Calculated properties

compound  symmetry  system  theory  remark  volume [Å³/atom]  observed
AlInYN3  I4mm, #107  -  PBEsol  -  12  -
ordered Hf0.25Ti0.75Ge0.5Si1.5  P2, #3  under an applied pressure of 6 GPa  PBE  -  15  -
Pb3Si3C2  P3m1  -  LDA  -  18  -
Pt2SiGe  Pmc21  +1.5% uniaxial strain along [100]  PET-OMAD-S (machine-learned potential)  -  16  -
Co9NbTa2  P-3m1, #164  -  SevenNet-l3i5 (machine-learned potential)  -  12  -
AgCu2Ge  Pm  -  PET-OMAD-S (machine-learned potential)  -  14  -
Ag3Ba2ScO7  Pmmm, #47  under an applied pressure of 8 GPa  PBE  -  14  -
ZrCu  Cm, #8  -  MACE-MPA-0 (machine-learned potential)  -  18  -
PdCoLaSi2  I-4m2, #119  -  PBEsol  -  17  -
Cs2LiAsI6  P4/mmm  +3% biaxial strain in the (001) plane  PBEsol  -  40  -
TaMo3Se8  P-6m2  +0.8% biaxial strain in the (0001) plane  PBE+D3(BJ)  -  20  -
TiWO5  Pmm2  -1.6% uniaxial strain along [010]  PET-OMAD-S (machine-learned potential)  -  13  -
ordered Mg0.5Hg0.25Zn0.25O  P4/mmm, #123  (100) in-plane biaxial strain of +1%  PBEsol  -  11  -
moissanite-6H (SiC)  -  (0001) in-plane biaxial strain of +1%  SevenNet-l3i5 (machine-learned potential)  -  11  unstrained SiC (6-layer polytype, P63mc): volume 10.36 Å³/atom (diffraction)
B19′ TiNi  -  -  MEAM (force field)  doubtful: it relaxed to a cell whose proportions differ from the given one's by over 8%  14  volume 13.73 Å³/atom (diffraction)
NiAs-type MoN  P63/mmc  -  vdW-DF-C09  -  10  MoN (P63mc): volume 10.01 Å³/atom (diffraction)
ordered GeS1.5Se0.5  P3m1, #156  -  PBE+D3(BJ)  -  20  -
LuYNi4Si4  C2/m  -0.75% biaxial strain in the (001) plane  SevenNet-l3i5 (machine-learned potential)  -  15  -
Sn2CuAu  P3m1, #156  -2% uniaxial strain parallel to [0001]  LDA  -  20  -
FeRuBi2O6  R3, #146  -  PBE  -  13  -
AlGa2ScO6  R3, #146  -  SevenNet-0 (machine-learned potential)  -  10  -
NaCl-type CaTe  -  -  PBE+SOC  -  33  volume 31.93 Å³/atom (diffraction)
NbFeAs2Cl2  P-6m2, #187  opposite spins on successive (10-10) layers  PBE+D3(BJ)  -  18  -
chalcopyrite In0.5Ga0.5P  I-42d, #122  -  PET-OMAD-S (machine-learned potential)  -  23  -
ZrTi3N4  Cmmm  +1.6% biaxial strain in the (001) plane  GFN1-xTB (tight binding)  -  10  -
Sc4AsN3  Cm, #8  -  r2SCAN  -  17  -
Cd5ZnO6  P-3m1  at 10 GPa  LDA  -  11  -
polar orthorhombic HfO2  Pca21, #29  (001) in-plane biaxial strain of +2%  SevenNet-0 (machine-learned potential)  -  12  unstrained HfO2 (P21/c): volume 11.53 Å³/atom (diffraction)
TiHfO4  Cmmm  -  PBEsol  -  11  -
Pt2Sb3  P63/mmc  -  PBEsol  -  22  -
Co3Ti3GeSi2  P-6, #174  -2.4% uniaxial strain parallel to [1-100]  PET-OMat-S (machine-learned potential)  -  13  -
PdCo3  P-3m1, #164  -  PBEsol  -  12  -